Simulation summary

Formula & Space group & experimental value & Functional & Remark & θ_D^el [K] \\
\hline
Ru5Nb & #65 & - & PBEsol & - & 482.8 \\
CuScTe2 & #113 & - & HSE06 & - & 244.1 \\
In2NbVO8 & P2 & - & r2SCAN & - & 465.6 \\
BiLiSr & #194 & - & optB88-vdW & - & 229.9 \\
Cr5Mo & #12 & - & PBEsol & - & 563.9 \\
Bi2PtSr & #65 & Bi2PtSr (orthorhombic LuNiSn2-type, Pnma): Debye temperature 173 K (ceramic, calorimetric, low-temperature heat capacity) & PBEsol & - & 139.0 \\
AgYTe2 & #164 & - & HSE06 & - & 181.1 \\
Sn2AgNi2Pd & #65 & - & PBEsol & - & 289.1 \\
ZnCdMg2O4 & #111 & - & PBEsol & - & 388.9 \\
FeInB2O6 & #148 & - & PBEsol & not the ground state & 627.6 \\
ZnScCd2 & #216 & - & PBEsol & - & 258.3 \\
SnMg2Se4 & #121 & - & HSE06 & - & 192.3 \\
Pb5S3Se2 & #71 & - & PBEsol & - & 220.2 \\
CaPtWO6 & P312 & - & PBEsol & - & 344.8 \\
CoMnSrAs2 & #22 & - & SevenNet-0 (machine-learned potential) & - & 243.8 \\
CaSbAsO6 & #149 & - & PBEsol & - & 493.9 \\